DFT results

| Formula | Symmetry | System | Functional | Remark | Result | measured |
|---|---|---|---|---|---|---|
| orthorhombic HInO2(100) | Pmn21, No. 31 | 6.7 Å film | HSE06@PBE | - | calculated band gap Eg 3.13 eV | HInO2 (Pmn21): optical gap 3.7 eV (at an unstated temperature, by diffuse reflectance, on a powder) |
| rock salt NiO | - | - | PBEsol | not the ground state; doubtful | Fermi-surface average of vF 3.633 10⁵ m/s | - |
| rhombohedral BaYbPBr(11-20) | R3m, No. 160 | 8.9 Å film | PET-OMat-S (machine-learned potential) | - | surface formation energy 0.56 J/m² | - |
| YRe2 | P63/mmc | - | PBE | - | calculated band gap Eg 0.00 eV | band gap 0 eV (C14, a metal, no gap) |
| monoclinic CrPS4 | C2/m, No. 12 | sheet, 2 layers | rev-vdW-DF2 | - | magnetic moment 0.50 Bohr magnetons per atom | - |
| tetragonal Co2Cu | I4/mmm, No. 139 | - | PBE | - | DOS near EF (about ±0.2 eV) 0.943 states/eV per atom; Fermi-surface average of vF 3.423 10⁵ m/s; spin polarisation of the electronic states near the Fermi level -67.36 %; maximum local spin moment 1.637 μ_B | - |
| tetragonal CoCuAl(110) | I4mm, No. 107 | 10.0 Å film | r2SCAN | - | E_vac − EF 4.79 eV | - |
| HfZrO4 | Cmmm | (010) surface, 3.5 Å film | WC | - | E_vac − EF 5.43 eV | - |